Computed values

| crystal | space group | case | lab value | theory | result |
|---|---|---|---|---|---|
| MgTe | P42/mnm | - | MgTe (F-43m): band gap = 3.5 eV (quoted in the Experimental column of Table 1) | an optimally tuned hybrid with spin-orbit coupling | computed band gap 4.03 eV |
| zinc tin bismuth telluride Zn4Sn5Bi6Te | F-43m | - | - | r2SCAN+rVV10 | cell volume per atom 33.3 Å3/atom |
| AgTiVO5 | Pnma | - | - | DFT-r2SCAN | formation enthalpy -2.37 eV per atom |
| intermetallic Fe3Pd5 | Cmmm | - | - | r2SCAN with spin-orbit coupling, self-consistent | self-consistent r2SCAN magnetocrystalline anisotropy constant K 0.18 MJ/m³; magnetocrystalline anisotropy energy per magnetic site in r2SCAN with self-consistent spin-orbit coupling 0.042 meV |
| magnesium boride Mg5B4 | P-3m1 | compare: mixture | - | BEEF-vdW | DFT formation energy E_form (BEEF-vdW) -0.067 eV per atom; σ(ΔEf) over the BEEF-vdW ensemble 0.074 eV per atom; spread in the energy relative to the mixture of competing phases 5 meV atom⁻¹; fraction of the ensemble in which it is lower in energy than the mixture of competing phases 0.00 % |
| aluminum tungsten oxide AlWO4 | P21/m | - | - | GW (G0W0 from r2SCAN) | computed band gap 3.13 eV |
| copper zinc telluride Cu3ZnTe4 | P3m1 | - | - | r2SCAN+rVV10 | mass density 6.28 g/cm^3; decomposition energy ΔEd (compound minus competing phases) 35 meV atom⁻¹; atomization energy per atom 3.16 eV per atom; Fermi-level density of states 0.23 per eV per atom |
| AuGeNbO5 | P3 | - | - | DFT-r2SCAN | mass density 7.70 g/cm^3; decomposition energy ΔEd (compound minus competing phases) 93 meV atom⁻¹; atomization energy per atom 5.36 eV per atom |
| cobalt tin silicide CoSn2Si2 | P1 | - | - | DFT-r2SCAN | formation enthalpy -0.17 eV per atom |
| strontium lanthanum copper oxide SrLaCu2O4 | Pmma | - | - | DFT-HSE06 | cell volume per atom 15.1 Å3/atom |
| FrK2As | P-3m1 | - | - | DFT-HSE06 | computed band gap 0.45 eV |
| iron silicide Fe9Si | P4/mmm | (101) surface | - | DFT-r2SCAN | surface energy γ 2.39 J/m2 |
| Ba3Ca4Gd3Lu3NiTe12 | R3 | - | - | DFT-r2SCAN | shear modulus of elasticity 22 GPa; E 55 GPa |
| ZnGa3ON3 | P1 | - | - | DFT-HSE06 | computed minimum vertical gap between the valence and conduction bands 2.65 eV |
| HfO2 | P42/nmc | gap: HSE06, wavelength: 589, thickness: 500 | HfO2 (phase not stated): electronic permittivity = 4 (from refractive index squared) | r2SCAN with independent particles and HSE06's gap | variation of the optical absorption onset with polarisation 0.40 eV; α at λ = 589 nm 0.00 per μm; theoretical maximum solar cell efficiency for a film 500 nm thick 0.0 %; IPA optical dielectric constant 4.42; Abbe number 50.2 |
| Th3Ga2P2 | R-3m | - | - | DFT-r2SCAN | formation enthalpy -1.29 eV per atom |